PdCoSe₂ in #166, +2.4% biaxial strain in the (0001) plane; PBE; atomic volume: 19.3 A^3/atom
TiMoSi₂ in #25, +0.75% biaxial strain in the (001) plane; MACE-MPA-0 (machine-learned potential) (remark: doubtful: it relaxed to a cell whose proportions differ from the given one's by over 8%); atomic volume: 14.4 A^3/atom
Ga₅AlN₆ in #146, -2.4% biaxial strain in the (0001) plane; PET-OMat-S (machine-learned potential); atomic volume: 11.1 A^3/atom
KTlCr₂F₆ in #225; PBEsol; atomic volume: 14.2 A^3/atom
rock-salt cesium iodide; WC; atomic volume: 55.3 A^3/atom [lab value: CsI (Pm-3m): volume = 47.62 Å³/atom (diffraction)]
HfPtSi in #216, +3% uniaxial strain along [001]; rev-vdW-DF2; atomic volume: 18.8 A^3/atom [lab value: unstrained HfPtSi (Pnma): volume = 15.91 Å³/atom (diffraction)]
CuSnO₂ in #129; LDA; atomic volume: 13.5 A^3/atom
SrY₂Ta₂O₉ in #139, at 4 GPa; r²SCAN; atomic volume: 13.1 A^3/atom
ordered Ge₀.₉₃₇₅Si₀.₀₆₂₅ in #6, -4.5% uniaxial strain along [010]; PBEsol; atomic volume: 22.2 A^3/atom
LaMnSi2 in Cmcm; MACE-MPA-0 (machine-learned potential); atomic volume: 19.0 A^3/atom [lab value: volume = 18.86 Å³/atom (293 K, diffraction)]
cubic perovskite PZO; PBEsol; atomic volume: 14.2 A^3/atom [lab value: PbZrO3 (Pbam): volume = 14.27 Å³/atom (100 K, diffraction)]
ZrTaVSi6 in P2; PET-OMAD-S (machine-learned potential); atomic volume: 14.3 A^3/atom
4H-zinc sulphide, +0.75% biaxial strain in the (0001) plane; PET-MAD-S 1.6 (machine-learned potential); atomic volume: 19.8 A^3/atom [lab value: unstrained ZnS (4-layer polytype, P63mc): volume = 19.81 Å³/atom (diffraction)]
SnSi₄C₃Ge₂ in #160, at 3 GPa; PBEsol; atomic volume: 14.8 A^3/atom
CdNiCl4 in C2/m; LDA; atomic volume: 20.1 A^3/atom
ordered Zr₀.₅Hf₀.₅O₂ in #166; MACE-MPA-0 (machine-learned potential); atomic volume: 11.2 A^3/atom
ordered Ge₀.₅Si₀.₅O₂ in #187, at 2 GPa; PET-OMAD-S (machine-learned potential); atomic volume: 18.6 A^3/atom
SrSbSe2F in P4/nmm, +2.4% biaxial strain in the (001) plane; r2SCAN+D3(BJ); atomic volume: 24.5 A^3/atom
AlSi₂O₆ in #21, -2% biaxial strain in the (001) plane; MACE-MPA-0 (machine-learned potential); atomic volume: 15.1 A^3/atom
TaNb₃W₄Mo₄ in #8, +1.5% uniaxial strain along [100]; SevenNet-0 (machine-learned potential); atomic volume: 16.8 A^3/atom
KFeCl4 in P21/c, spins alternating (010) planes; PBEsol; atomic volume: 28.7 A^3/atom [lab value: KFeCl4 (P21): volume = 29.37 Å³/atom (293 K, diffraction)]
Sc₂Ti₂O₇ in #12; PET-OMat-S (machine-learned potential); atomic volume: 13.5 A^3/atom
Mn₃Ir in #194, -1.5% uniaxial strain along [1-100]; PBE; atomic volume: 11.6 A^3/atom
Nb₂CoCuSn₂ in #156; PBEsol; atomic volume: 16.4 A^3/atom
RbPbInP2 in P-4m2; PBEsol; atomic volume: 35.9 A^3/atom
Hf2N in P42/mnm, at 4 GPa; PBEsol; atomic volume: 14.7 A^3/atom
MgAg₂ in #227; rVV10; atomic volume: 20.1 A^3/atom
InPS₄ in #82; optB88-vdW; atomic volume: 24.5 A^3/atom [lab value: volume = 23.87 Å³/atom (diffraction)]
strontium hafnate in #62; PET-OMat-S (machine-learned potential); atomic volume: 13.9 A^3/atom
Fe2Co3Ni2 in I4mm, +2.4% uniaxial strain along [110]; MEAM (force field); atomic volume: 11.3 A^3/atom
c-zirconium dioxide; PBE; atomic volume: 11.2 A^3/atom [lab value: volume = 11.34 Å³/atom (diffraction)]
ordered Sc₀.₇₅Ga₀.₂₅N in #65; PBEsol; atomic volume: 10.8 A^3/atom